{"formula": "FeRbTe2", "sg": "C2/c, #15", "case": "-1.5% biaxial strain parallel to (100)", "xc": "DFT (r2SCAN)", "magnetic moment [μB/atom]": 0.00}
{"formula": "Cl2PSbSn2", "case": "2D sheet", "xc": "r²SCAN+SOC", "calculated band gap [eV]": 1.04}
{"formula": "tetragonal Ru2Si3", "sg": "P-4c2", "case": "-0.75% biaxial strain in the (001) plane", "xc": "SevenNet-l3i5 (machine-learned potential)", "volume [Å³/atom]": 13.9, "experimental value": "unstrained Ru2Si3 (P-4c2): volume 13.47 Å³/atom (diffraction)"}
{"formula": "wurtzite BeTe", "sg": "P63mc", "case": "+1.5% biaxial strain in the (0001) plane, other dimensions held", "xc": "GW (G₀W₀@PBEsol)", "calculated smallest direct gap [eV]": 3.507, "experimental value": "unstrained BeTe (F-43m): smallest direct gap 4.1 eV (298 K)"}
{"formula": "BaMgO6Ti2", "sg": "R3m, #160", "xc": "DFT (PBEsol)", "remark": "without LO-TO splitting", "highest zone-center phonon [cm-1]": 823}
{"formula": "AlGaP2", "sg": "R3m, #160", "case": "external pressure of 6 GPa", "xc": "DFT (PBEsol)", "hole mass (harmonic mean over directions) [m_e]": 0.279}
{"formula": "hcp Ir", "sg": "P63/mmc, #194", "case": "-3% biaxial strain parallel to (11-20)", "xc": "DFT (PBE)", "lattice constant a [Å]": 2.707, "lattice constant c [Å]": 4.312, "density [g/cm³]": 22.70, "mean distance to the nearest neighbour [Å]": 2.663, "shortest distance from Ir to its first shell of neighbours [Å]": 2.663, "longest distance from Ir to its first shell of neighbours [Å]": 2.826, "experimental value": "unstrained Ir (fcc, Fm-3m): density 22.55 g/cm³"}
{"formula": "o-O5P2", "xc": "DFT (PBEsol)", "remark": "doubtful", "lattice constant c [Å]": 5.440, "experimental value": "a = 8.115, b = 16.314, c = 5.265 Å (diffraction, on the paper's own axes)"}
{"formula": "Os", "sg": "P63/mmc", "case": "-1% uniaxial strain along [11-20]", "xc": "DFT (PBEsol)", "remark": "without LO-TO splitting", "highest zone-center phonon [cm-1]": 221}
{"formula": "AlB2In3N6", "sg": "Cm, #8", "case": "external pressure of 2.5 GPa", "xc": "DFT (PBEsol)", "electron effective mass [m_e]": 0.22}
{"formula": "GeO4W", "sg": "Pnna, #52", "case": "+1% biaxial strain in (010), no Poisson relaxation", "xc": "DFT (r2SCAN)", "mean distance to the nearest neighbour [Å]": 1.864, "shortest distance from W to its first shell of neighbours [Å]": 1.803, "longest distance from W to its first shell of neighbours [Å]": 2.120}
{"formula": "Sn2CdSeTe2", "sg": "P3m1", "xc": "SevenNet-0 (machine-learned potential)", "bulk modulus [GPa]": 43}
{"formula": "CoSiV", "sg": "Pnma, #62", "case": "+3% biaxial strain parallel to (001)", "xc": "DFT (LDA)", "remark": "doubtful: the average over energy may be far from the value at the Fermi level itself, and can even change the other way", "density of states within about 0.4 eV of the Fermi level [states/eV per atom]": 0.811}
{"formula": "TaNbO5", "sg": "I4mm", "xc": "HSE06@PBE", "calculated smallest direct gap [eV]": 3.146}
{"formula": "GaN4Sc3", "sg": "P-6m2, #187", "xc": "PET-OMAD-S (machine-learned potential)", "volume [Å³/atom]": 12.6}
{"formula": "Hf2N5Zr3", "sg": "I4/mmm, #139", "xc": "PET-OMat-S (machine-learned potential)", "lowest optical phonon at the zone centre (negative if imaginary) [cm⁻¹]": 95.96}
{"formula": "As2Ga5P4Sb", "sg": "Cm, #8", "xc": "DFT (PBE)", "remark": "doubtful: it includes the strain energy of another functional's geometry", "formation energy [eV/atom]": -0.19}
{"formula": "Co2Ga9K", "sg": "P6/mmm, #191", "xc": "optB88-vdW", "calculated band gap [eV]": 0.00}
{"formula": "BiO3Ti", "sg": "Pm-3m, #221", "case": "external pressure of 6 GPa", "xc": "DFT (PBEsol)", "lattice constant a [Å]": 3.881, "density [g/cm³]": 8.661, "mean distance to the nearest neighbour [Å]": 2.101, "shortest distance from O to its first shell of neighbours [Å]": 1.940, "longest distance from O to its first shell of neighbours [Å]": 1.940, "change in volume [%]": -2.853}
{"formula": "Sb4SeTe5", "case": "sheet, +1% biaxial strain in its plane", "xc": "RPBE", "electron affinity [eV]": 4.20}
{"formula": "HfZrO4", "sg": "I41/a", "case": "-0.8% uniaxial strain along [001]", "xc": "optB88-vdW", "calculated band gap [eV]": 4.28}
{"formula": "MgO", "sg": "P4/nmm", "xc": "DFT (LDA)", "formation energy [eV/atom]": -2.55, "experimental value": "MgO (NaCl type, Fm-3m): formation enthalpy -601.7 kJ/mol (298 K)"}
{"formula": "Ga8P7Sb", "sg": "Cm, #8", "xc": "DFT (PBE)", "formation energy [eV/atom]": -0.35}
{"formula": "In4N3P", "sg": "P3m1, #156", "xc": "PET-OMat-S (machine-learned potential)", "volume [Å³/atom]": 18.4}
{"formula": "Mo3TaTi2", "sg": "Cmmm, #65", "case": "-1% biaxial strain parallel to (001)", "xc": "EAM (force field)", "energy relative to the unstrained cell [meV/atom]": 3.715, "mean in-plane stress, positive in tension [GPa]": -3.665}
{"formula": "AlBiGaP", "sg": "Pmm2, #25", "xc": "DFT (PBE)", "volume [Å³/atom]": 26.5}
{"formula": "LaLuO3", "sg": "P3m1, #156", "xc": "WC", "hole mass (harmonic mean over directions) [m_e]": 1.138}
{"formula": "AgCu2Ni", "sg": "R-3m, #166", "xc": "MACE-MPA-0 (machine-learned potential)", "bulk modulus [GPa]": 123}
{"formula": "VN", "sg": "Fm-3m", "case": "at 10 GPa", "xc": "DFT (LDA)", "calculated band gap [eV]": 0.00, "experimental value": "VN (NaCl type, Fm-3m) at ambient pressure: band gap 0 eV (a metal, no gap)"}
{"formula": "CSi", "sg": "P3m1, #156", "case": "+2% strain applied along the [0001] axis", "xc": "DFT (PBEsol)", "hole mass (harmonic mean over directions) [m_e]": 0.607, "energy relative to the unstrained cell [meV/atom]": 6.779, "uniaxial stress, positive in tension [GPa]": 10.38, "experimental value": "unstrained CSi (α, P63mc): hole mass 1 m_e (weighted average)"}
{"formula": "In3Mg", "sg": "Pm-3m, #221", "xc": "DFT (r2SCAN)", "density of states within about 0.2 eV of the Fermi level [states/eV per atom]": 0.356, "mean Fermi velocity [10⁵ m/s]": 13.55}
{"formula": "natrite (CNa2O3)", "case": "+0.75% biaxial strain parallel to (001)", "xc": "DFT (r2SCAN)", "volume [Å³/atom]": 11.3, "experimental value": "unstrained CNa2O3 (C2/m): volume 11.39 Å³/atom (110 K, diffraction)"}